Calculated properties

| Compound | Space group | System | Theory | Remark | Result | measured |
|---|---|---|---|---|---|---|
| Ba2Pd2Ag | C2/c | - | PBEsol | - | Debye characteristic temperature from elastic data 175.0 K | - |
| Co2Al3 | I4/mmm | under an applied pressure of 1.5 GPa | PBEsol+SOC | - | DOS within ~0.2 eV of EF 0.460 states/eV per atom; maximum local spin moment 0.550 μB; maximum on-site orbital magnetic moment (absolute value) 0.024 μB | - |
| Pb4GeS2Se3 | R3m | - | PBEsol | - | ΔHf -0.46 eV per atom | - |
| CeSF (cerium fluorosulfide) | P4/nmm | - | r2SCAN | - | DOS within ~0.2 eV of EF 1.564 states/eV per atom; near-EF spin polarization 98.00 %; maximum local spin moment 0.941 μB | - |
| Pb2SiTeSe3 | P2_1/m | - | r2SCAN | - | me* 0.30 m_e | - |
| CaLaSe2 | P4/mmm | -1.5% (001) biaxial strain | PBEsol+SOC | - | DOS within ~0.2 eV of EF 0.331 states/eV per atom; average vF 7.184 10⁵ m/s; E_strain 6.899 meV atom⁻¹; ⟨σ∥⟩ (tension positive) -2.894 GPa | - |
| ZnIn4As4S | R3m | - | PET-OMAD-S (machine-learned potential) | - | incompressibility 55 GPa | - |
| Ba4Co4SiGe3 | I4mm | +1% (001) biaxial strain | r2SCAN | - | computed E_gap 0.00 eV | - |
| BaYMn4P4 | P4/mmm | under an applied pressure of 1.5 GPa | PBEsol | - | volumetric strain -1.304 % | - |
| CaMgC2N4 | R-3m | - | WC | - | me* 0.81 m_e | - |
| Zr4GaSiC2 | P-6m2 | - | PET-OMat-S (machine-learned potential) | without LO-TO splitting | ω_max(Γ) 554 1/cm | - |
| NaCrTe2 | R-3m | - | HSE06 | - | average volume per atom 31.6 Å^3/atom | - |
| Y4Ir3Au | P4/mmm | under an applied pressure of 6 GPa | LDA | - | computed E_gap 0.00 eV | - |
| HgZn5S5Se | P3m1 | - | RS-DDH | - | computed minimum direct energy gap 2.121 eV | - |
| BiGaWO6 | P312 | - | HSE06 | - | polycrystalline shear modulus in the Voigt-Reuss-Hill approximation 65.54 GPa; Young's modulus E in the Hill approximation 172.0 GPa; single-crystal elastic constant C11 283.7 GPa; single-crystal elastic constant C12 135.3 GPa; single-crystal elastic constant C13 101.0 GPa; single-crystal elastic constant C33 180.7 GPa | - |
| SnGe2SiO8 | Cmmm | uniaxial ε_[010] = +1.6%, ε⊥ = 0 | r2SCAN | - | hole conductivity effective mass (directional harmonic mean) 1.456 m_e; E_strain 3.375 meV atom⁻¹; σ (uniaxial, tension positive) 7.496 GPa | - |
| RuFe3Al4 | P4/mmm | - | vdW-DF2 | - | ΔHf -0.43 eV per atom | - |
| Mo3Co3Cu | R3m | - | EAM (force field) | - | minimum optical phonon frequency ω_min at the Γ point (imaginary modes negative) 43.21 1/cm | - |
| Ru7Ir | P4/mmm | - | PBEsol | - | DOS within ~0.2 eV of EF 1.490 states/eV per atom; near-EF spin polarization -1.50 %; maximum local spin moment 0.577 μB | - |
| C6Cl4O6Ru2 | C2/m | under an applied pressure of 2 GPa | HSE06 | - | computed minimum direct energy gap 3.961 eV | - |
| La4Ag2PbGa | R-3m | - | HSE06 | - | computed E_gap 0.00 eV | - |
| Ta3W2Mo3 | Imm2 | - | PET-MAD-S 1.6 (machine-learned potential) | - | incompressibility 183 GPa | - |
| Ag2NiSn | P3m1 | - | r2SCAN | - | average volume per atom 17.5 Å^3/atom | - |
| S (sulfur) | C2/m | - | LDA | - | computed E_gap 0.76 eV | S (Fddd): band gap 2.65 eV (298 K) |
| Zn2HfGeO6 | R3 | - | r2SCAN | - | average volume per atom 10.6 Å^3/atom | - |
| Ti3Fe2Ag | P4/mmm | - | r2SCAN | - | DOS within ~0.2 eV of EF 0.647 states/eV per atom; polycrystalline shear modulus in the Voigt-Reuss-Hill approximation 71.30 GPa; Young's modulus E in the Hill approximation 186.0 GPa; single-crystal elastic constant C11 313.5 GPa; single-crystal elastic constant C12 73.68 GPa; single-crystal elastic constant C13 114.6 GPa | - |
| Al4InP2Sb3 | Imm2 | +1.5% uniaxial strain along [001] | r2SCAN | - | average volume per atom 26.7 Å^3/atom | - |
| C5H5NTe3 | P-1 | +1.2% (001) biaxial strain | r2SCAN+D3(BJ) | - | E_strain 0.338 meV atom⁻¹; ⟨σ∥⟩ (tension positive) 0.177 GPa | - |
| rhombohedral ScCuO2 | - | +4.5% (0001) biaxial strain | QSGW | - | computed minimum direct energy gap 4.908 eV | unstrained ScCuO2 (3-layer polytype, R-3m): optical gap 3.88 eV (powder, UV-vis absorption spectra) |
| AgZrPd2 | P6_3/mmc | - | HSE06 | without LO-TO splitting | ω_max(Γ) 212 1/cm | - |
| PdNi2 | P-3m1 | - | PBEsol | doubtful | DOS within ~0.2 eV of EF 1.678 states/eV per atom; maximum local spin moment 0.720 μB; E_MAE (easy axis > 0) 0.097 meV atom⁻¹; magnetocrystalline anisotropy energy density (positive for an easy axis) 1.291 MJ/m³ | - |
| PdNiCuSn | Pmmm | under +2.4% shear between [001] and [010] | PBEsol | - | minimum optical phonon frequency ω_min at the Γ point (imaginary modes negative) 114.1 1/cm | - |